Computed values

platinum silicide (Pt2Si3) (#194), (0001) biaxial strain, ε = +1.6% by DFT-PBE -> density of states within about 0.2 eV of the Fermi level 0.317 states/eV per atom, energy relative to the unstrained cell 7.928 meV/atom, mean in-plane stress, positive in tension 4.785 GPa
B27 TiSi, (100) biaxial strain, ε = +2.4% by DFT-PBE -> density of states within about 0.2 eV of the Fermi level 0.332 states/eV per atom, energy relative to the unstrained cell 13.32 meV/atom, mean in-plane stress, positive in tension 6.235 GPa
iridium selenide (IrSe2) (#136) by DFT-PBEsol -> density of states within about 0.2 eV of the Fermi level 1.133 states/eV per atom
rock-salt TaC (#225) by DFT-PBE -> density of states within about 0.2 eV of the Fermi level 0.309 states/eV per atom, mean Fermi velocity 9.855 10⁵ m/s, shear modulus (Hill average) 223.6 GPa, Young's modulus (Hill average) 546.8 GPa, elastic constant C11 733.1 GPa, elastic constant C12 126.1 GPa [measured: shear modulus 216 GPa (room-temperature experiment of Brown et al. 1966), Young's modulus 560 GPa, C11 595 GPa (B1, single crystal, ultrasonics), C12 150 GPa (B1, single crystal, neutron data)]
Ge8SiC (#44), [100]–[010] shear strain: +2.25% by GFN1-xTB (tight binding) -> density of states within about 0.2 eV of the Fermi level 0.057 states/eV per atom, energy relative to the unstrained cell 1.045 meV/atom, shear stress 0.694 GPa
KInOSe (Pmm2), +2.4% uniaxial strain along [100] by DFT (LDA) -> density of states within about 0.2 eV of the Fermi level 0.163 states/eV per atom, mean Fermi velocity 3.173 10⁵ m/s, energy relative to the unstrained cell 3.434 meV/atom, uniaxial stress, positive in tension 1.855 GPa
ytterbium zirconium tungsten oxide (YbZrWO6) (#99), using the YbTiWO6 cell parameters by LDA+U (remark: doubtful) -> density of states within about 0.2 eV of the Fermi level 0.056 states/eV per atom
intermetallic W3Mn3Pt2 (#187), (11-20) biaxial strain, ε = +1.5% by LAK -> density of states within about 0.2 eV of the Fermi level 0.816 states/eV per atom
ZrHf3CN3 (#6), +0.8% strain applied along the [100] axis by DFT-PBEsol -> density of states within about 0.2 eV of the Fermi level 0.266 states/eV per atom, energy relative to the unstrained cell 1.159 meV/atom, uniaxial stress, positive in tension 4.135 GPa
intermetallic MgAg3 (#65) by DFT-PBE -> density of states within about 0.2 eV of the Fermi level 0.281 states/eV per atom, mean Fermi velocity 11.15 10⁵ m/s
intermetallic Pd3Ir (#15) by DFT (r2SCAN) -> density of states within about 0.2 eV of the Fermi level 1.417 states/eV per atom
intermetallic Cu3In (#221), using the Ag3In cell parameters by WC+SOC -> density of states within about 0.2 eV of the Fermi level 0.355 states/eV per atom, mean Fermi velocity 10.54 10⁵ m/s
intermetallic Mg7Ti (#187) by DFT-PBE -> density of states within about 0.2 eV of the Fermi level 0.654 states/eV per atom, spin polarisation near the Fermi level 7.95 %, largest spin moment on one atom 1.013 μB
zirconium hafnium silicide (ZrHf3Si4) (#25) by DFT-PBE -> density of states within about 0.2 eV of the Fermi level 0.451 states/eV per atom
R8 Ge by DFT (LDA) (remark: doubtful) -> density of states within about 0.2 eV of the Fermi level 0.126 states/eV per atom
rock-salt SnSb, (001) biaxial strain, ε = +2.4% by DFT-PBEsol -> density of states within about 0.2 eV of the Fermi level 0.481 states/eV per atom, mean Fermi velocity 12.88 10⁵ m/s, energy relative to the unstrained cell 14.82 meV/atom, mean in-plane stress, positive in tension 3.223 GPa